DFT results

GGA-PBE run on Ca2Bi2O5 [P2_1/c] finished: volume = 17 Å³/atom
PET-MAD-S 1.6 (machine-learned potential) run on Ti9Nb [P-6m2], +1.5% uniaxial strain along [0001] finished: volume = 18 Å³/atom
MACE-MPA-0 (machine-learned potential) run on TiW2NbC4 [Pmm2] finished: volume = 11 Å³/atom
GGA-PBE run on TiBrCl [Imma] finished: volume = 23 Å³/atom
MACE-MPA-0 (machine-learned potential) run on FeCo4 [I4/mmm], uniaxially strained by -1% along [100] finished: volume = 11 Å³/atom
GGA-PBEsol run on NiMo2 [I4/mmm] finished: volume = 14 Å³/atom
GGA-PBE run on beta-zinc pyrovanadate [C2/m], under 12 GPa finished: volume = 11 Å³/atom [expt.: Zn2V2O7 (C2/m) at ambient pressure: volume 12.71 Å³/atom (diffraction)]
PET-OMat-S (machine-learned potential) run on FePt2Pd [P4/mmm] (remark: not the ground state) finished: volume = 15 Å³/atom
PET-OMat-S (machine-learned potential) run on Sr2ZnWO6 [P21/c], -0.75% biaxial strain in the (001) plane finished: volume = 13 Å³/atom [expt.: unstrained Sr2ZnWO6 (P21/c): volume 12.52 Å³/atom (diffraction)]
GGA-PBE run on B2 rhodium aluminide [Pm-3m] finished: volume = 14 Å³/atom
r²SCAN run on In5Al2P5Sb2 [R3m] finished: volume = 27 Å³/atom
GGA-PBE run on orthorhombic tridymite (SiO2) [C2221] finished: volume = 16 Å³/atom [expt.: volume 15.08 Å³/atom (diffraction)]
GGA-PBEsol run on NiAs-type chromium antimonide [P6_3/mmc] finished: volume = 19 Å³/atom [expt.: volume 19.88 Å³/atom (diffraction)]
PET-OMAD-S (machine-learned potential) run on Hg11Ga4P4Cl16 [C2/m], uniaxially strained by +1% along [001] finished: volume = 29 Å³/atom [expt.: unstrained Hg11Ga4P4Cl16 (C2/m): volume 29.07 Å³/atom (293 K, diffraction)]
PW91 run on tetragonal LaOCl [P4/nmm] finished: volume = 20 Å³/atom [expt.: volume 19.46 Å³/atom (diffraction)]
PET-OMat-S (machine-learned potential) run on WMo5N6 [P-3m1] finished: volume = 10 Å³/atom
PET-OMat-S (machine-learned potential) run on Pt7Au [Fm-3m] finished: volume = 16 Å³/atom
GGA-PBEsol run on ordered Pd2Ge0.75Si0.25 [Pmm2], under 8 GPa finished: volume = 14 Å³/atom
GGA-PBE run on NaNS2 [Imm2] finished: volume = 25 Å³/atom
GFN1-xTB (tight binding) run on HfSi2N4 [Pm] finished: volume = 13 Å³/atom
GGA-PBE run on TaW [P4/mmm] finished: volume = 17 Å³/atom
GGA-PBEsol run on RhIrO4 [Cmmm], under 8 GPa finished: volume = 10 Å³/atom
MACE-MPA-0 (machine-learned potential) run on TaVSe5 [I4mm], under 1 GPa finished: volume = 36 Å³/atom
revPBE run on alpha-germanium telluride [R3m], -1.5% biaxial strain parallel to (0001) finished: volume = 29 Å³/atom [expt.: unstrained GeTe (Fm-3m): volume 27.27 Å³/atom (diffraction)]
PET-OMat-S (machine-learned potential) run on Mn2NiHgAl4 [Pmmm] finished: volume = 14 Å³/atom
MEAM (force field) run on wurtzite AlN [P63mc], at 5 GPa finished: volume = 10 Å³/atom [expt.: AlN (P63mc) at ambient pressure: volume 10.43 Å³/atom (diffraction)]
PBE+D3(BJ) run on hexagonal zinc indium sulfide [P6_3mc], uniaxially strained by -2% along [1-100] finished: volume = 23 Å³/atom [expt.: unstrained ZnIn2S4 (P63mc): volume 22.63 Å³/atom (diffraction)]
GGA-PBE run on Ti2HfCN2 [P3m1] finished: volume = 11 Å³/atom
GGA-PBE run on NaZnF3 (sodium zinc fluoride) [Cmcm], under 16 GPa finished: volume = 10 Å³/atom [expt.: NaZnF3 (Pnma) at ambient pressure: volume 11.72 Å³/atom (293 K, diffraction)]
GGA-PBE run on TiCr2Ga6 [C222] finished: volume = 16 Å³/atom
GGA-PBEsol run on SnGe [F-43m], at 1.5 GPa finished: volume = 28 Å³/atom
SevenNet-0 (machine-learned potential) run on BAlN2 [P3m1] finished: volume = 8 Å³/atom